{"compound": "RbLi2InCl6", "space_group": "R-3", "method": "r²SCAN", "average electron effective mass [m₀]": 0.89}
{"compound": "SrBiAs", "space_group": "Cmcm", "system": "neutral Bi vacancy (VBi), 30-atom cell", "method": "r2SCAN+rVV10", "remark": "doubtful: the cells may differ in a second way, such as a distortion that only some of them made, so their differences needn't come from the stated change", "density of states within about 0.4 eV of the Fermi energy [states/eV per atom]": 0.367}
{"compound": "Y3C", "space_group": "Immm", "system": "Ca substitutional on Y (CaY) (site 1 of 2), 1 in 27", "method": "GGA-PBEsol", "substitutional energy [eV]": 0.6}
{"compound": "SrCu2O3", "space_group": "P2/m", "method": "PBEsol+DMFT", "long-time d-shell moment in the paramagnet (maximum over sites) [μB]": 0.796, "highest instantaneous on-site magnetic moment of the d electrons [μB]": 0.921}
{"compound": "GeP", "space_group": "P-3m1", "system": "sheet, 2 layers", "method": "TASK", "theoretical band-gap energy [eV]": 0.8, "expt.": "bulk GeP (C2/m): band gap 0.9 eV"}
{"compound": "cubic perovskite strontium metasilicate", "system": "H substitutional on O (HO), 1 in 24", "method": "r2SCAN+D3(BJ)", "substitutional energy [eV]": 6.0}
{"compound": "Ga3Al4P6Sb", "space_group": "R3m", "system": "neutral Sb-on-P antisite (SbP) (site 4 of 6), 42-atom cell, from the pure elements", "method": "PET-OMat-S (machine-learned potential)", "formation energy [eV]": 0.9}
{"compound": "Ba2UCuO6(100) surface", "space_group": "I4/m", "system": "11.4 Å film", "method": "HISS", "remark": "doubtful", "WF [eV]": 4.7}